First-principles data

InGe6Te8 (R-3), compare: mixture
functional: RPBE against the same mixture relaxed again
RPBE energy relative to the mixture of competing phases: 74 meV/atom

ilmenite-type ZnTiO3 (R-3)
functional: HSE
net magnetization: 0.00 μB/atom

BiMg8Sc15O32 (R-3m)
functional: r²SCAN0
calculated band gap: 5.13 eV

MgHf3 (Pm-3m), (221) surface
functional: r²SCAN
surface energy: 1.88 J m⁻²

ZrIrSi (Pnma), (112) surface, slab: large
functional: RPBE
H adsorption energy (RPBE): -0.774 eV

W3Nb2Ta4 (I4/mmm, no. 139), (110) face, slab: large
functional: RPBE
H adsorption energy (RPBE): -0.88 eV

ScCoSn (Pnma)
functional: r²SCAN
volumetric mass density: 6.65 g/cm^3
energy relative to competing phases: 22 meV/atom
atomization energy per atom: 4.46 eV/atom
DOS(E_F): 0.32 per eV per atom

Ca16Zr15RuO48 (P-1)
functional: r²SCAN0
remark: the magnetic order is undecided
largest local moment: 1.23 μ_B
saturation magnetization: 0.02 T

InCo2Tb2 (Cmmm, no. 65)
functional: r²SCAN
average volume per atom: 21.0 A^3/atom

Ga4HgSb4Te (R3m, no. 160), interstitial Co (Co_i)
functional: the study of a defect (r²SCAN, against HSE06's band edges)
formation energy of the defect with the Fermi level at mid-gap, under growth conditions that favour it: 1.98 eV
ΔE_f of the interstitial (E_F at mid-gap, μ of the pure element): 1.41 eV

Cu6Pd6La (Immm, no. 71), (013) face
functional: r²SCAN
E_vac − E_F: 4.32 eV

Hf7SrLiO16 (P1, no. 1)
functional: GGA-PBEsol
volumetric mass density: 8.64 g/cm^3
energy relative to competing phases: 79 meV/atom
DOS(E_F): 0.30 per eV per atom

ZnSe (zinc monoselenide), interstitial C (C_i)
functional: the study of a defect (r²SCAN, against HSE06's band edges)
formation energy of the defect with the Fermi level at mid-gap, under growth conditions that favour it: 5.63 eV
ΔE_f of the interstitial (E_F at mid-gap, μ of the pure element): 5.63 eV

Ga2La4O9 cuspidine
functional: r²SCAN
volumetric mass density: 5.68 g/cm^3
energy relative to competing phases: -4 meV/atom
atomization energy per atom: 6.35 eV/atom

Sr2Rh3Zn (R-3m), (01-12) surface
functional: r²SCAN
surface energy: 1.09 J m⁻²

TiGe2O6 (P42/mnm)
functional: r²SCAN
compression modulus: 245 GPa

CaZnIn (Pnma)
functional: r²SCAN+rVV10
rigidity modulus: 35 GPa
Young's modulus E: 85 GPa

β-Gd2B4O9
functional: r²SCAN
remark: the magnetic order is undecided
net magnetization: 0.00 μB/atom

6H-perovskite Ir2NiBa3O9
functional: r²SCAN
volumetric mass density: 8.15 g/cm^3
energy relative to competing phases: 14 meV/atom
atomization energy per atom: 5.23 eV/atom
DOS(E_F): 0.47 per eV per atom

AlS (aluminium monosulfide) (P63/mmc, no. 194)
functional: HSE
calculated minimum direct band gap: 3.26 eV

Cs3CO3Cl (Pnma, no. 62)
functional: r²SCAN+rVV10
heat of formation: -1.96 eV/atom

Ag8In7RhTe8Se8 (C2), (22-1) surface
functional: r²SCAN+rVV10
surface energy: 0.43 J m⁻²

InZr3N (Cmcm, no. 63), Cu as a dilute alloying solute
functional: r²SCAN
E_sol(Cu): -0.06 eV
enthalpy of solution of Cu at saturation: 0.52 eV
Cu impurity relaxation volume Ω_rel: -7.8 Å³
change in heat of solution ΔH_sol on going from the elemental reference to saturation: 0.58 eV

WTaTlO6 (Ima2, no. 46)
functional: r²SCAN+rVV10
compression modulus: 101 GPa

Ni2Si (dinickel silicide) (P-62m, no. 189)
functional: r²SCAN
volumetric mass density: 7.52 g/cm^3
energy relative to competing phases: -41 meV/atom
atomization energy per atom: 5.17 eV/atom
DOS(E_F): 0.30 per eV per atom
measured: Ni2Si (orthorhombic, Pnma): density = 7.23 g/cm³

Gd3Ga5O12 (GGG) (Ia-3d, no. 230)
functional: an estimate of Ce³⁺'s light (PBEsol ΔSCF and a learned potential's force constants)
estimated Stokes shift for trivalent cerium: 0.31 eV
est. emission FWHM per band (Ce³⁺ doublet, 300 K): 241 meV

Cd7ZnTe8 (F-43m), As on Te's site
functional: the study of a defect (r²SCAN+rVV10, against HSE06's band edges)
formation energy of the defect with the Fermi level at mid-gap, under growth conditions that favour it: 0.47 eV

AlIr5Sc2B2 (P4/mbm, no. 127)
functional: RPBE
CO adsorption energy using the revised PBE functional of Hammer, Hansen and Nørskov: -1.665 eV

C4O2N10 (P212121, no. 19)
functional: r²SCAN+rVV10
compression modulus: 15 GPa

AlCd2AgS4 (I-42m, no. 121)
functional: GGA-PBEsol
area-averaged γ of the equilibrium crystal shape (ECS): 0.49 J m⁻²
relative area of the most exposed facet family in the Wulff construction: 46 %
flatness of the Wulff polyhedron: 1
elongation of the crystal's equilibrium form: 1.08
Wulff shape sphericity Ψ: 0.94
5 nm particle formation energy: -0.607 eV/atom

Sr4Sn11TcO16 (Pm)
functional: r²SCAN
remark: the magnetic order is undecided
net magnetization: 0.09 μB/atom

Nb8Ga7BO32 (Cm, no. 8), (20-1) face
functional: r²SCAN
surface energy: 0.68 J m⁻²